DFT results

Within r2SCAN+U, Lu3TiO6 [R-3, rhombohedral] is found to have a volume per atom of 13.1 Å³ per atom.
Within r2SCAN, RbCa2Th2Ti4VO16 [C2/c] is found to have a volume per atom of 12.8 Å³ per atom.
Within r2SCAN, Ca2PN3 [Cmce, orthorhombic] is found to have a volume per atom of 12.5 Å³ per atom.
trivanadium heptaoxide (V3O7) [I212121, orthorhombic] was studied in r2SCAN+U, where its volume per atom equals 16.8 Å³ per atom.
Within r2SCAN, Rb2Hf6Ti9C12O6 [P-31m, trigonal] is found to have a volume per atom of 12.4 Å³ per atom.
Si [Pnna] was studied in r2SCAN, where its volume per atom equals 20.6 Å³ per atom. As measured, Si (Fd-3m) has a volume of 20.02 Å³/atom (298 K, diffraction).
Within r2SCAN, LiSbO2 [C2/c, monoclinic] is found to have a volume per atom of 15.9 Å³ per atom.
Ru9Al7 [Pm-3m, cubic] was studied in r2SCAN, where its volume per atom equals 13.4 Å³ per atom.